Simulation summary

Compound  Space group  Case  Functional  Remark  Result  measured
ZrCl4  P2/c  -1.5% uniaxial strain along [010]  PBE+D3(BJ)  -  volume 27 Å³/atom  unstrained ZrCl4 (P2/c): volume 27.82 Å³/atom (diffraction)
Au₂CuSn₃  P-3m1  +2% strain along [1-100], no Poisson relaxation  PBEsol  -  density of states within about 0.4 eV of the Fermi level 0.352 states/eV per atom; energy relative to the unstrained cell 2.852 meV/atom; uniaxial stress, positive in tension 2.407 GPa  -
KNa₂NiO₃  Cmcm  -  r2SCAN  -  net moment 0.0 μB/atom  -
Mn2FeSi12  P-1  -  PBE  -  net moment 0.1 μB/atom  -
Sc₂BN₃  P-3m1  -  LAK  -  computed smallest direct gap 2.189 eV  -
MgLiSn  F-43m  -  PBE  -  density of states within about 0.2 eV of the Fermi level 0.443 states/eV per atom; mean Fermi velocity 8.290 10⁵ m/s; shear modulus (Hill average) 13.19 GPa; Young's modulus (Hill average) 34.99 GPa; elastic constant C11 48.43 GPa; elastic constant C12 26.21 GPa  -
CaCdBr₄  P2/m  -  PET-OMat-S+D3(BJ) (machine-learned potential)  without LO-TO splitting  top optical phonon 224 cm-1  -
CoNi₂Si₆  Immm  (001) in-plane biaxial strain of -0.5%  PBEsol  -  volume 13 Å³/atom  -
W₂B  I4/mcm  (001) in-plane biaxial strain of -2%  PW91  -  density of states within about 0.2 eV of the Fermi level 0.540 states/eV per atom  -
HfSn3S7Se  Pm  +2% uniaxial strain along [100]  r2SCAN+rVV10  -  energy relative to the unstrained cell 3.037 meV/atom; uniaxial stress, positive in tension 2.159 GPa  -
PtZn2  Fm-3m  -  PBEsol  -  bulk modulus 123 GPa  -
SrCaTi2O6  Imm2  -  SevenNet-l3i5 (machine-learned potential)  -  volume 12 Å³/atom  -